Calculations on kesterite-type SnZnCu2Se4 (-4.5% axial strain in the [001] direction) with PBE yield a lattice parameter a of 5.871 Å, a unit-cell edge length c of 11.01 Å, a mass density of 5.488 g/cc, a mean distance to the closest neighbouring atom of 2.461 Å, a minimum first-shell distance around Cu of 2.429 Å and a longest Cu–neighbour distance in the first coordination sphere of 2.436 Å. In the lab, SnZnCu2Se4 (tetragonal, I-4) shows a density of 5.657 g/cm³ (single crystal, grown by chemical transport, X-ray density). In the lab, unstrained SnZnCu2Se4 (I-4) shows a = 5.693 Å (neutron powder diffraction).
Calculations on hexagonal GaInO3 in No. 194 (pressure: 3 GPa) with PBEsol yield a lattice parameter a of 3.311 Å, a unit-cell edge length c of 11.98 Å, a mass density of 6.793 g/cc and a mean distance to the closest neighbouring atom of 1.979 Å. As measured, GaInO3 (P63/mmc) at ambient pressure has a = 3.31, c = 12.039 Å (diffraction).
With r2SCAN+D3(BJ), we obtain for Mo3ReS8 in Imm2 (-2% biaxial strain in the (010) plane) a lattice parameter a of 3.100 Å, a lattice constant b of 24.83 Å, a unit-cell edge length c of 5.392 Å, a mass density of 5.845 g/cc, a mean distance to the closest neighbouring atom of 2.382 Å and a minimum first-shell distance around Mo of 2.386 Å.
Calculations on 1T-HfS2 in P-3m1 with PBE+D3(BJ) yield a lattice parameter a of 3.598 Å, a unit-cell edge length c of 5.755 Å, a mass density of 6.242 g/cc, a mean distance to the closest neighbouring atom of 2.536 Å, a minimum first-shell distance around Hf of 2.536 Å and a longest Hf–neighbour distance in the first coordination sphere of 2.536 Å. As measured, it has a = 3.629 Å (single crystal, 290 K, single-crystal X-ray diffraction) and a density of 6.18 g/cm³ (pycnometry).
Calculations on monoclinic NbYO4 in No. 13 (biaxial ε∥ = +2.4%, (001) plane) with PBEsol yield a lattice parameter a of 5.213 Å, a lattice constant b of 5.526 Å, a unit-cell edge length c of 5.198 Å, a mass density of 5.488 g/cc, a mean distance to the closest neighbouring atom of 1.975 Å and a minimum first-shell distance around Y of 2.277 Å. In the lab, unstrained NbYO4 (C2/c) shows a density of 5.52 g/cm³.
Calculations on monoclinic Sc4O3S3 in No. 10 with PBE yield a lattice parameter a of 6.380 Å, a lattice constant b of 3.358 Å, a unit-cell edge length c of 7.693 Å, a mass density of 3.359 g/cc, a mean distance to the closest neighbouring atom of 2.261 Å and an interaxial angle β in the conventional cell of 103.7 deg.
Calculations on hexagonal AlTi6SiC4 in No. 187 (biaxial ε∥ = -2.25%, (0001) plane) with PBEsol yield a lattice parameter a of 2.980 Å, a unit-cell edge length c of 18.25 Å, a mass density of 4.618 g/cc, a mean distance to the closest neighbouring atom of 2.183 Å, a minimum first-shell distance around Al of 2.860 Å and a longest Al–neighbour distance in the first coordination sphere of 2.980 Å. Measurements on unstrained Ti3Si0.5Al0.5C2 (alloy, P63/mmc) find a density of 4.35 g/cm³ (polycrystal, 298 K).
With PBE+D3(BJ), we obtain for demicheleite-(Cl) (BiSCl) in No. 62 a lattice parameter a of 7.779 Å, a lattice constant b of 3.987 Å, a unit-cell edge length c of 9.780 Å, a mass density of 6.054 g/cc, a mean distance to the closest neighbouring atom of 2.730 Å and a minimum first-shell distance around S of 2.634 Å. As measured, it has a = 7.7, b = 4, c = 9.87 Å (diffraction, on the paper's own axes) and a density of 6.04 g/cm³ (298 K, X-ray).